Calculated properties

Formula & Symmetry & Case & observed & Functional & Remark & Calculated E$_{gap}$ [eV] \\
\hline
cubic indium germanate & - & under 3 GPa pressure & In2Ge2O7 (C2/m) at ambient pressure: band gap = 4.43 eV & revPBE+D3(BJ) & - & 1.3 \\
1T-HfSe2 & P-3m1 & +1.5% biaxial strain in the (0001) plane & unstrained HfSe2 (P-3m1): band gap = 1.13 eV & WC & - & 0.2 \\
orthorhombic BPO$_4$ (boron phosphate) & I222 & - & - & r2SCAN+D3(BJ) & - & 6.7 \\
ScAlN2 & I41/amd & - & - & DFT-PBE & - & 1.0 \\
Cu2InAlS4 & P-3m1 & - & - & revPBE+D3(BJ) & - & 1.3 \\
Ge2HfZrO6 & P4/mmm & - & - & HSE06@PBE & - & 2.8 \\
monoclinic Pb$_3$Nb$_2$SnO$_9$ (lead niobium tin oxide) & Cm & - & - & SCAN & - & 1.6 \\
cubic LiH (lithium hydride) & Fm-3m & biaxially strained by -3% in the (111) plane, cell otherwise fixed & - & GW (G0W0 from PBE) & - & 4.8 \\
Na2Sb2TeSe3 & Pm & - & - & HSE06@PBE & - & 1.2 \\
orthorhombic ordered Hf$_{0.75}$Zr$_{0.25}$O$_2$ & Pmm2 & (100) biaxial strain, ε = +0.8% & - & HSE06@PBE & - & 6.4 \\
orthorhombic ordered Sr$_{0.5}$Ca$_{0.5}$TiO$_3$ & Cmcm & biaxially strained by +2% in the (001) plane, cell otherwise fixed & - & PBE0 & - & 4.1 \\
trigonal MnPt$_2$Pd$_9$ intermetallic & P-3m1 & using the MnPt$_2$Ni$_9$ cell parameters & - & DFT (r2SCAN) & - & 0.0 \\
SnGeO4 & Cmmm & -0.5% biaxial strain in the (001) plane & - & GW (G0W0 from PBE) & - & 2.7 \\
CsPbBr2Cl & P4/mmm & +2% biaxial strain in the (110) plane & unstrained CsPbBr2Cl (phase not stated): band gap = 2.57 eV (polycrystal) & hybrid DFT (HSE06) & - & 2.0 \\
monoclinic ordered W$_{0.25}$Mo$_{0.75}$SSe & Pm & biaxially strained by +2% in the (001) plane, cell otherwise fixed & - & HSE06@PBE & - & 1.0 \\
1T-hafnium disulphide & P-3m1 & - & band gap = 1.96 eV (1T octahedral layered) & PBE+D3(BJ) & - & 0.8 \\
orthorhombic Ru$_{11}$Rh intermetallic & Amm2 & biaxially strained by +2.4% in the (010) plane, cell otherwise fixed & - & DFT (r2SCAN) & - & 0.0 \\
cubic Sr$_2$CaMoO$_6$ (strontium calcium molybdenum oxide) & Fm-3m & - & Sr2CaMoO6 (P21/c): band gap = 2.7 eV (powder, diffuse reflectance) & PBE0@PBE & - & 4.5 \\
rhombohedral ScAlO$_3$ (scandium aluminate) & R3c & - & - & GW (G0W0 from PBE) & - & 7.3 \\
InAlO3 & R32 & -0.8% biaxial strain in the (11-20) plane & - & HSE06@PBE & - & 4.2 \\
rhombohedral Li$_2$Sr$_6$SbAsO$_{12}$ & R-3 & - & - & HSE06@PBE & - & 4.9 \\
PbSc2TiO6 & R32 & at 6 GPa & - & hybrid DFT (HSE06) & - & 2.4 \\
alpha-cadmium sulphate & - & (001) biaxial strain, ε = +3% & - & PBE0@PBE & - & 5.4 \\
tetragonal PbTiO3 & P4mm & +1.5% biaxial strain in the (100) plane & - & PBE0 & - & 3.6 \\
α-stannous oxide & - & uniaxial [001] strain of +1.6% & unstrained SnO (P4/nmm): band gap = 0.7 eV (indirect, optical absorption) & LDA (VWN) & doubtful: the gap is so narrow that the bands may be crossed or inverted & 0.1 \\
half-Heusler ZrPdSn & - & (111) biaxial strain, ε = -1.5% & - & DFT-PBE & - & 0.4 \\
monoclinic ordered MgTe$_{0.25}$Se$_{0.25}$S$_{0.5}$ & Cm & - & - & hybrid DFT (HSE06) & - & 2.9 \\
Ga8P7Sb & Cm & - & - & PBE+D3(BJ) & - & 0.5 \\
trigonal ZrNbWC$_3$ (zirconium niobium tungsten carbide) & P3m1 & - & - & DFT-PBEsol & - & 0.0 \\
CuAu-ordered Al$_{0.5}$Ga$_{0.5}$As & P-4m2 & - & - & HSE06@PBE & - & 1.6 \\
orthorhombic Ga$_4$Al$_2$P$_5$As & Pmm2 & uniaxial [010] strain of -1% & - & DFT-PBEsol & - & 1.2 \\
hexagonal TaPbSe$_2$ (tantalum lead selenide) & P-6m2 & -3% [11-20] uniaxial strain, lateral dimensions fixed & unstrained TaPbSe2 (P-6m2): band gap = 0 eV (a metal, no gap) & DFT-PBEsol & - & 0.0 \\